Simulation summary

crystal; space group; case; functional; result; experiment
Sc2AlIn; Fm-3m; -; LDA; "density of states N(E) averaged over approximately EF ± 0.2 eV 0.484 states/eV per atom; average Fermi velocity 2.774 10⁵ m/s"; -
Mg4PtCu; I422; -; r²SCAN; average volume per atom 18.1 Å³ per atom; -
2H-copper aluminum oxide; -; +1.6% equibiaxial strain in (10-10), other strain components zero; MACE-MPA-0 (machine-learned potential); "E_strain 7.166 meV atom⁻¹; average in-plane stress (tensile positive) 6.630 GPa"; -
KClF6; R-3; +1.5% strain applied along the [11-20] axis; r²SCAN; average volume per atom 14.2 Å³ per atom; -
ZrW2Si2; P4/mbm; -; GGA-PBEsol; min. optical phonon freq. at Γ (imag. as negative) 33.10 cm-1; -
Ga3YN4; R3m; -; GGA-PBEsol; average volume per atom 12.9 Å³ per atom; -
fcc gold; -; +3% strain applied along the [110] axis; EAM (force field); average volume per atom 18.0 Å³ per atom; unstrained Au (Fm-3m): volume 16.96 Å³/atom (diffraction)
HfCo3B; Pm-3m; -; LDA; average volume per atom 10.8 Å³ per atom; -
Zn5Tl2S8; I-4m2; -; GGA-PBEsol; Debye temperature ΘD from the average sound velocity 266.9 K; -
Cd5SSe3Te; R3m; pressurized to 4 GPa; r²SCAN; min. optical phonon freq. at Γ (imag. as negative) 16.01 cm-1; -
LuInC3N6; R3; -; HSE; computed Eg 3.73 eV; -
CdCl2; P3m1; -; rVV10; min. optical phonon freq. at Γ (imag. as negative) 21.92 cm-1; -
Ba2SeH2; I4/mmm; biaxial ε∥ = -1%, (100) plane; r2SCAN+D3(BJ); average volume per atom 23.5 Å³ per atom; -
Li7O2Cl3; I4/mmm; -; vdW-DF3-opt1; effective mass of electrons 0.55 m_e; -
ScNi3Al4; Im-3m; -; LDA; average volume per atom 13.1 Å³ per atom; -
ordered Sn0.1Ge0.3Si0.6; Imm2; biaxial ε∥ = -1.5%, (100) plane; r²SCAN; average volume per atom 21.6 Å³ per atom; -
Cs2PdF6; P-3m1; pressurized to 5 GPa; r2SCANh; computed Eg 3.81 eV; -
Na2Bi2O2SSe; P4mm; +1.5% uniaxial strain along [001]; LDA; average volume per atom 18.7 Å³ per atom; -
V3MoSe2Te6; P3m1; -; SCAN+rVV10; largest atomic spin magnetic moment 1.348 μB; -
fergusonite lutetium tantalate; C2/c; biaxial ε∥ = -1.6%, (001) plane; optB88-vdW; computed Eg^dir 4.118 eV; -
MgGeP2; I-42d; -; rMS-RPBEl; average volume per atom 22.5 Å³ per atom; -
KCdSbBrCl5; P1; -; PET-OMAD-S (machine-learned potential); "GH 5.12 GPa; E_Hill 13.67 GPa; highest zone-center phonon frequency of the computed cell 233.0 cm-1; energy of mixing ΔE_mix (reference states: KCdSbCl6 and KCdSbBr6, both in space group P312) -0.103 meV atom⁻¹; VRH Poisson's ratio 0.335; aggregate compressional wave velocity VP 2.561 km/s"; -
LaCoSi; P4/nmm; -; r²SCAN; magnetization M 0.13 μ_B/atom; -
RbK2Cl3; P-3m1; -; r²SCAN; average volume per atom 32.7 Å³ per atom; -